First-principles data

Y<sub>3</sub>AlN<sub>4</sub> in #215 by DFT (PBEsol) -> mean atomic volume 16 Å^3/atom
GeBi<sub>2</sub>S<sub>2</sub>Te<sub>2</sub> in #8, under an applied pressure of 4 GPa by DFT (PBEsol) -> mean atomic volume 27 Å^3/atom
HfTa2Si6 in C222 by DFT (PBE) -> mean atomic volume 15 Å^3/atom
B2 CoFe in #221 by SevenNet-l3i5 (machine-learned potential) -> mean atomic volume 11 Å^3/atom; vs experimental value: volume 11.66 Å³/atom (diffraction)
ordered Cd<sub>0.6</sub>Zn<sub>0.4</sub>S<sub>0.6</sub>Se<sub>0.4</sub> in #8, [001] axis strained uniaxially by +0.75% by r2SCAN meta-GGA -> mean atomic volume 24 Å^3/atom
ordered GaSb<sub>0.4</sub>As<sub>0.6</sub> in #119 by PET-MAD-S 1.6 (machine-learned potential) -> mean atomic volume 25 Å^3/atom
zinc-blende scandium mononitride by PET-OMat-S (machine-learned potential) -> mean atomic volume 15 Å^3/atom; vs experimental value: ScN (Fm-3m): volume 11.46 Å³/atom (diffraction)
Al3GaSb2As2 in Fmm2, +1.6% biaxial strain in the (001) plane by MACE-MPA-0 (machine-learned potential) -> mean atomic volume 27 Å^3/atom
CdZnO2 in P3m1, +1.2% biaxial strain in the (0001) plane by DFT (PBEsol) -> mean atomic volume 14 Å^3/atom
Ru in Fm-3m by DFT (PBE) -> mean atomic volume 14 Å^3/atom; vs experimental value: Ru (P63/mmc): volume 13.55 Å³/atom (diffraction)
Hf<sub>2</sub>ZrN<sub>2</sub> in #166 by PET-OMAD-S (machine-learned potential) -> mean atomic volume 14 Å^3/atom
Ti<sub>8</sub>Al<sub>4</sub>CN<sub>3</sub> in #164, biaxially strained by +1.5% in the (10-10) plane by DFT (PBE) -> mean atomic volume 14 Å^3/atom